DFT results

| formula | space group | system | lab value | method | remark | atomic volume [Å³/atom] |
|---|---|---|---|---|---|---|
| tetragonal Ba2HfO4 | I4/mmm | - | - | LDA | - | 16 |
| orthorhombic Hf2SiNi4Ge4 | Immm | - | - | MACE-MPA-0 (machine-learned potential) | - | 15 |
| orthorhombic ZrMo2C2 | Immm | - | - | HSE06 | - | 13 |
| orthorhombic LaNiSn2 | Cmcm | +1.6% biaxial strain in the (001) plane | - | PET-OMat-S (machine-learned potential) | - | 24 |
| tetragonal TiPt8 | I4/mmm | +0.5% uniaxial strain along [001] | unstrained TiPt8 (I4/mmm): volume = 14.96 Å³/atom (diffraction) | r²SCAN | - | 15 |
| monoclinic Mn4PAs3 | Pm | +1.2% uniaxial strain along [001] | - | PBEsol | - | 13 |
| orthorhombic HgGeSe | Pmn21 | - | - | LDA | - | 24 |
| rhombohedral Sc3CrHf3N8 | R-3m | - | - | MACE-MPA-0 (machine-learned potential) | - | 12 |
| InGa4P3Sb2 | Imm2 | - | - | N12 | - | 24 |
| cubic MnIr2Zn | Fm-3m | - | - | PBEsol | not the ground state | 13 |
| tetragonal Ti3RuRh2 | P4/mmm | - | - | LDA | - | 14 |
| monoclinic HgZn3SSe3 | Cm | +2.4% biaxial strain in the (001) plane | - | PET-OMat-S (machine-learned potential) | - | 25 |
| monoclinic Ca4Bi4O8IBr3 | Cm | - | - | MACE-MPA-0 (machine-learned potential) | - | 21 |
| NaCuC2 | P4/mmm | - | - | r²SCAN | - | 17 |
| tetragonal U2Cu4Sb5 | I4/mmm | - | - | PBEsol+D3(BJ) | - | 19 |
| ε-Ti2N | - | +2.4% biaxial strain in the (100) plane | unstrained Ti2N (P42/mnm): volume = 12.37 Å³/atom (diffraction) | rVV10 | - | 13 |